Computed values

strained cells' stresses (r²SCAN+rVV10) run on Mg₂HgCdSe₄ in I4̄2m finished: longitudinal (P-wave) modulus fed into AMSET = 73 GPa
r²SCAN+rVV10 run on CH3NH3Na2InSi(BF4)2F6 in R3m finished: shear elastic modulus = 11 GPa, modulus of elasticity in tension = 30 GPa
r2SCAN run on Zn₂CoO₃ (010) in Imm2 finished: E_surf = 1.08 J/m²
r2SCAN run on Sm₃Si₆N₁₁ (110) in P4bm finished: E_surf = 2.41 J/m²
r2SCAN run on GaAlN2 in R3m, (01-18) surface finished: E_surf = 2.26 J/m²
HSE06 run on KNaScInO₄ in R3m finished: computed bandgap energy = 4.23 eV
r2SCAN run on Sc6As5Se in C2/m finished: bulk modulus K = 92 GPa
HSE06, on the structure from r²SCAN+U run on NbWO₅ in P4/n finished: high-frequency dielectric constant = 5.47
optB86b-vdW run on Th₂P₃S in Pmma finished: mass density = 7.56 g/cm3, decomposition energy (negative if stable) = -31 meV atom⁻¹, DOS at the Fermi level = 0.17 per eV per atom
r²SCAN, Reuss's bound at 300 K run on ScSnSbO₆ in Cmmm finished: r2SCAN-calculated K_Reuss at 300 K = 183.2 GPa
HSE06 run on OsIr₂ZnGa₂Ge₂ in Pnn2 finished: computed minimum direct energy gap = 0.41 eV
r2SCAN run on K₄PtHf₄O₁₂ in P3̄m1 finished: magnetic moment = 0.00 μ_B/atom
PBEsol run on Sc₂RhN in P4mm finished: bulk modulus K = 171 GPa
r2SCAN run on Be₁₂BC₅ in P4/mmm finished: shear elastic modulus = 218 GPa, modulus of elasticity in tension = 477 GPa
r2SCAN run on YMg₃N₃ in P6₃/mmc finished: cell volume per atom = 13.1 Å³ per atom
r²SCAN+U run on Au₃Cr₁₁O₁₈ in P1̄ finished: mass density = 7.10 g/cm3, decomposition energy (negative if stable) = 106 meV atom⁻¹
r2SCAN run on Ca6CBi2 in Fm-3m, (331) surface finished: E_surf = 0.77 J/m²
Boltzmann equation in r²SCAN run on Cs₂CuNbTe₄ in Fddd, temperature: 300 finished: κl,avg at T = 300 K (r²SCAN) = 0.41 W/mK, lowest directional κL at 300 K (r2SCAN, phonon BTE) = 0.17 W/mK, lattice thermal conductivity anisotropy ratio κ_max/κ_min at 300 K (BTE, r2SCAN) = 4.28, mean phonon Γ/ω at 300 K (r2SCAN BTE) = 5.99 %, coherence fraction κC/(κP + κC) at 300 K from r2SCAN BTE calculations = 22.64 %
r²SCAN+rVV10 with independent particles and HSE06's gap, at long wavelengths run on GaAsHI in P3m1 finished: independent-particle birefringence Δn in the long-wavelength limit = 0.187, long-wavelength refractive index (IPA) = 2.52
r²SCAN, harmonic run on BaCu₂S₂ in I4/mmm, element: Ba finished: one-dimensional root-mean-square displacement of barium at 298 K from r2SCAN = 0.109 Å
HSE06 run on α-SnS finished: computed bandgap energy = 1.18 eV; vs expt.: band gap 1.01 eV (powder, diffuse reflectance spectroscopy)
r2SCAN run on Ti₄MoAl in Cmmm finished: decomposition energy (negative if stable) = 31 meV atom⁻¹, DOS at the Fermi level = 0.81 per eV per atom
r²SCAN+U run on Mg₄VO₅ (0001) in P6₃/mmc finished: ionization potential = 5.19 eV
r2SCAN run on ScTi₄N₅ (105) in Immm finished: E_surf = 1.46 J/m²
r2SCAN run on Si₂ON₂ (501) in Imm2 finished: E_surf = 2.45 J/m²
r²SCAN+rVV10 run on ordered Rb₂Te₁.₅S₁.₅ in P1 finished: bulk modulus K = 18 GPa
r²SCAN+rVV10 run on Sn₂SiS₄ in P2₁ finished: cell volume per atom = 24.4 Å³ per atom
r2SCAN run on Y₅Si₃O₁₂N in P2₁/m finished: magnetic moment = 0.00 μ_B/atom
HSE06, on the structure from r²SCAN+U, of the electrons alone, at long wavelengths run on NpWO6 in R-3 finished: birefringence = 0.056, refractive index n = 2.478
r2SCAN run on ReAlSi in I4mm, (101) surface (remark: may be polar) finished: E_surf = 2.74 J/m²
r2SCAN run on chalcopyrite BeGeAs₂ finished: mass density = 4.86 g/cm3, decomposition energy (negative if stable) = -66 meV atom⁻¹, atomisation energy per atom = 3.60 eV per atom
r²SCAN+rVV10 run on SrZn₂Sb₂ in P3̄m1 finished: enthalpy of formation = -0.59 eV per atom